Simulation summary

At the GGA-PBEsol level, paraelectric hexagonal YMnO3 (treated as non-magnetic) shows a lattice constant a of 3.352 Å, a c-axis length of 12.00 Å, a calculated density of 5.456 g/cm3 and an average nearest-neighbor distance ⟨dNN⟩ of 1.979 Å. In the lab, YMnO3 (hexagonal, P63cm) shows a density of 5.14 g/cm³ (single crystal).

According to r²SCAN, TaVO5 (#62) (ε_biax = -3.6% in the (001) plane) has a lattice constant a of 11.49 Å, a lattice constant b of 5.359 Å, a c-axis length of 7.284 Å, a calculated density of 4.620 g/cm3, an average nearest-neighbor distance ⟨dNN⟩ of 1.751 Å and a shortest V nearest-neighbour distance of 1.686 Å. In experiments on TaVO5 (Pnma), a = 11.86, b = 5.516, c = 6.928 Å (diffraction, on the paper's own axes).

According to GGA-PBEsol, Sr2MnCoO6 (P4/mmm) (-2% uniaxial strain along [110]) has a lattice constant a of 5.348 Å, a c-axis length of 3.750 Å, a calculated density of 5.965 g/cm3, an average nearest-neighbor distance ⟨dNN⟩ of 2.028 Å, a shortest Co nearest-neighbour distance of 1.872 Å and a first-shell Co bond distance (max.) of 1.936 Å.

According to GGA-PBE, Cr3PtN (Pm-3m) (spins ferromagnetic) has a lattice constant a of 3.838 Å, a calculated density of 10.72 g/cm3 and an average nearest-neighbor distance ⟨dNN⟩ of 2.078 Å. Measurements on Cr3PtN (Pm-3m) find a = 3.879 Å (experimental column of Table 9.1).

According to GGA-PBEsol, Sc3GaO6 (#146) has a lattice constant a of 5.269 Å, a c-axis length of 14.71 Å, a calculated density of 4.235 g/cm3, an average nearest-neighbor distance ⟨dNN⟩ of 1.992 Å, a shortest O nearest-neighbour distance of 1.920 Å and a first-shell O bond distance (max.) of 2.243 Å.

At the GGA-PBE level, LuNiFeO4 (R3m) (+3.6% biaxial strain in the (0001) plane) shows a lattice constant a of 3.542 Å, a c-axis length of 23.54 Å, a calculated density of 6.886 g/cm3, an average nearest-neighbor distance ⟨dNN⟩ of 1.967 Å, a shortest Ni nearest-neighbour distance of 1.955 Å and a first-shell Ni bond distance (max.) of 2.107 Å.

According to r²SCAN, ZnSnN2 (#160) (ε_biax = +1% in the (0001) plane) has a lattice constant a of 3.425 Å, a c-axis length of 16.32 Å, a calculated density of 6.371 g/cm3, an average nearest-neighbor distance ⟨dNN⟩ of 2.048 Å, a shortest Zn nearest-neighbour distance of 2.048 Å and a first-shell Zn bond distance (max.) of 2.105 Å.

According to GGA-PBE, A15 Ti3Ir (-2.4% uniaxial strain parallel to [111]) has a lattice constant a of 5.018 Å, a calculated density of 8.835 g/cm3, an average nearest-neighbor distance ⟨dNN⟩ of 2.569 Å, a shortest Ti nearest-neighbour distance of 2.511 Å, a first-shell Ti bond distance (max.) of 3.116 Å and an average strain perpendicular to the loading direction of 1.236 %. Measurements on unstrained Ti3Ir (A15, Pm-3n) find a = 5.008 Å.

According to GGA-PBEsol, HfTiN2 (#187) has a lattice constant a of 2.978 Å, a c-axis length of 5.548 Å, a calculated density of 9.912 g/cm3, an average nearest-neighbor distance ⟨dNN⟩ of 2.192 Å, a shortest N nearest-neighbour distance of 2.175 Å and a first-shell N bond distance (max.) of 2.244 Å.

At the PBE+U level, KMnF3 (#74) shows a lattice constant a of 6.004 Å, a lattice constant b of 8.474 Å and a c-axis length of 6.032 Å.

At the GGA-PBE level, Sc2InN3 (#71) (-3.6% uniaxial strain parallel to [100]) shows a lattice constant a of 3.133 Å, a lattice constant b of 4.639 Å, a c-axis length of 9.713 Å, a calculated density of 5.806 g/cm3, an average nearest-neighbor distance ⟨dNN⟩ of 2.222 Å and a shortest In nearest-neighbour distance of 2.315 Å.

According to GGA-PBEsol, W2Ti2Si3Ge (#25) (ε_biax = +2% in the (010) plane) has a lattice constant a of 3.102 Å, a lattice constant b of 7.900 Å, a c-axis length of 4.876 Å, a calculated density of 8.620 g/cm3, an average nearest-neighbor distance ⟨dNN⟩ of 2.599 Å and a shortest Ti nearest-neighbour distance of 2.599 Å.

At the GGA-PBEsol level, TaNbSb2O10 (#6) (ε_biax = -0.75% in the (100) plane) shows a lattice constant a of 3.883 Å, a lattice constant b of 3.798 Å, a c-axis length of 12.93 Å, a calculated density of 5.902 g/cm3, an average nearest-neighbor distance ⟨dNN⟩ of 1.911 Å and a shortest O nearest-neighbour distance of 1.845 Å.

At the PBE+D3(BJ) level, Pt3TeSe5 (Cm) (-1.6% biaxial strain in the (010) plane) shows a lattice constant a of 11.58 Å, a lattice constant b of 3.860 Å, a c-axis length of 8.070 Å, a calculated density of 10.21 g/cm3, an average nearest-neighbor distance ⟨dNN⟩ of 2.530 Å and a shortest Te nearest-neighbour distance of 2.629 Å.

According to r2SCAN+D3(BJ), α-AgF2 (#61) (-3% uniaxial strain parallel to [100]) has a lattice constant a of 5.042 Å, a lattice constant b of 5.699 Å, a calculated density of 5.963 g/cm3, an average nearest-neighbor distance ⟨dNN⟩ of 2.086 Å, a shortest F nearest-neighbour distance of 2.086 Å and a first-shell F bond distance (max.) of 2.090 Å. When AgF2 (Pbca) is measured, a = 5.101, b = 5.568, c = 5.831 Å (diffraction, on the paper's own axes). When unstrained AgF2 (Pbca) is measured, the density is 5.942 g/cm³ (293 K).

According to GGA-PBE, beta-Si3N4 (P63/m) (+1% uniaxial strain along [1-100]) has a lattice constant a of 7.710 Å, a c-axis length of 2.922 Å, a calculated density of 3.119 g/cm3, an average nearest-neighbor distance ⟨dNN⟩ of 1.747 Å, a shortest Si nearest-neighbour distance of 1.745 Å and a first-shell Si bond distance (max.) of 1.754 Å. Measurements on unstrained Si3N4 (β, P63/m) find a = 7.595, c = 2.902 Å (X-ray diffraction) and a density of 3.1 g/cm³ (ceramic, hot-pressed).